DFT results

formula	space group	theory	bulk modulus [GPa]	measured
rhombohedral SrTiO3 (strontium titanium trioxide)	R3m	MACE-MPA-0+D3(BJ) (machine-learned potential)	142	SrTiO3 (cubic perovskite, Pm-3m): bulk modulus = 177 GPa (resonant ultrasound spectroscopy)
hexagonal MgF2 (magnesium difluoride)	P63/mmc	PET-OMat-S (machine-learned potential)	73	MgF2 (rutile, P42/mnm): bulk modulus = 99.63 GPa (single crystal, 298 K, isothermal, Hill average from single-crystal constants, ultrasonic pulse)